{"formula": "C₂H₄N₂S₂", "sg": "P2₁/c", "case": "under 1 GPa pressure", "xc": "r2SCAN+D4", "mean electron effective mass [m_e]": 1.40}
{"formula": "C₃H₈ClNO₄", "sg": "P2₁/c", "case": "under 1 GPa pressure", "xc": "PBEsol+D3(BJ)", "mean electron effective mass [m_e]": 1.22}
{"formula": "NaAlSiS4", "sg": "I-4", "xc": "vdW-DF2", "mean electron effective mass [m_e]": 0.39}
{"formula": "C5H5Cl3Ti", "sg": "P21/m", "case": "at 2 GPa", "xc": "HSE06+D3(BJ)", "remark": "doubtful", "mean electron effective mass [m_e]": 3.30}
{"formula": "Cu2HgSiSeS2Te", "sg": "Cm", "case": "+1% uniaxial strain along [001]", "xc": "PBEsol", "remark": "doubtful", "mean electron effective mass [m_e]": 0.11}
{"formula": "ScBiGa₂O₆", "sg": "P-3", "xc": "r2SCAN", "mean electron effective mass [m_e]": 0.97}
{"formula": "ordered Mg₀.₅Zn₀.₅S₀.₅Se₀.₅", "sg": "R3m", "xc": "vdW-DF-C09", "mean electron effective mass [m_e]": 0.16}
{"formula": "KNaMnH₆", "sg": "P4/nmm", "xc": "PBEsol", "mean electron effective mass [m_e]": 1.99}
{"formula": "C₁₈H₈N₄O₂", "sg": "C2/m", "case": "under 4 GPa pressure", "xc": "rVV10", "remark": "doubtful", "mean electron effective mass [m_e]": 1.56}
{"formula": "ordered Ba₀.₅Sr₀.₅TlI₃", "sg": "R3", "case": "uniaxial strain ∥ [0001]: +4.5%, transverse dimensions constant", "xc": "PBEsol", "mean electron effective mass [m_e]": 0.94}
{"formula": "orthorhombic MgSiN₂", "case": "under 2 GPa pressure", "xc": "r2SCAN", "mean electron effective mass [m_e]": 0.37}
{"formula": "ordered Mg₀.₅Hg₀.₂₅Zn₀.₂₅S", "sg": "I-42m", "xc": "r2SCAN", "mean electron effective mass [m_e]": 0.22}
{"formula": "Ca₂AlBiO₆", "sg": "I4/m", "xc": "OFR2", "mean electron effective mass [m_e]": 0.37}
{"formula": "AgYIn₂I₆", "sg": "R3", "xc": "HSE06", "remark": "doubtful: the cell's symmetry or starting geometry may have kept it from a lower structure", "mean electron effective mass [m_e]": 0.71}
{"formula": "HgInBr₄", "sg": "P-1", "xc": "rev-vdW-DF2", "mean electron effective mass [m_e]": 0.79}
{"formula": "C₃H₅N₃O₈", "sg": "Cmc2₁", "case": "-1.5% isotropic strain within the (001) plane", "xc": "rVV10", "remark": "doubtful", "mean electron effective mass [m_e]": 6.18}
{"formula": "Al₂B₄N₃As₃", "sg": "Amm2", "xc": "LDA", "mean electron effective mass [m_e]": 0.39}
{"formula": "Sn₃Cd₂S₅", "sg": "R3m", "xc": "r2SCAN+rVV10", "mean electron effective mass [m_e]": 0.28}
{"formula": "ordered BeZnS₀.₅Te₁.₅", "sg": "Pmm2", "xc": "PBEsol", "mean electron effective mass [m_e]": 0.32}
{"formula": "brownmillerite Sr₂In₂O₅", "case": "+0.8% isotropic strain within the (100) plane", "xc": "PBEsol", "mean electron effective mass [m_e]": 0.29}
{"formula": "GaAlBP₃", "sg": "Cm", "xc": "LDA", "mean electron effective mass [m_e]": 0.34}
{"formula": "KHgN3O6", "sg": "R3", "xc": "PBEsol+U", "mean electron effective mass [m_e]": 0.44}
{"formula": "PbAg₂GeO₄", "sg": "I222", "case": "under 8 GPa pressure", "xc": "SCAN", "mean electron effective mass [m_e]": 0.72}
{"formula": "WS2", "sg": "P-6m2", "case": "at 4.5 GPa", "xc": "mTASK", "mean electron effective mass [m_e]": 0.58}
{"formula": "Hg3Zn5S6Se2", "sg": "P3m1", "xc": "r2SCAN", "remark": "doubtful: the gap is so narrow that the bands may be inverted", "mean electron effective mass [m_e]": 0.08}
{"formula": "β-tetrathiafulvalene (C₆H₄S₄)", "case": "under 1 GPa pressure", "xc": "r2SCAN+D3(BJ)", "remark": "doubtful", "mean electron effective mass [m_e]": 2.57}
{"formula": "LiVSe2", "sg": "R3m", "case": "-0.75% biaxial strain in the (0001) plane", "xc": "mBJ", "mean electron effective mass [m_e]": 1.05}
{"formula": "ZnS", "sg": "P3m1", "case": "biaxially strained by -2.4% in the (11-20) plane, cell otherwise fixed", "experiment": "unstrained ZnS (F-43m): electron mass = 0.2 m_e (infrared cyclotron resonance in pulsed fields)", "xc": "HSE06", "mean electron effective mass [m_e]": 0.21}
{"formula": "alpha-Mg₂C₃", "case": "under 6 GPa pressure", "xc": "r2SCAN+rVV10", "mean electron effective mass [m_e]": 0.45}
{"formula": "Ca₃SrNb₂O₉", "sg": "P-3m1", "xc": "optB86b-vdW", "mean electron effective mass [m_e]": 0.70}
{"formula": "C8H6Cl4", "sg": "P-1", "case": "on the lattice of C8H6Br4", "xc": "r2SCAN+D4", "remark": "doubtful", "mean electron effective mass [m_e]": 3.20}
{"formula": "BaAg₂SiTeS₂Se", "sg": "P1", "xc": "r2SCAN", "mean electron effective mass [m_e]": 0.50}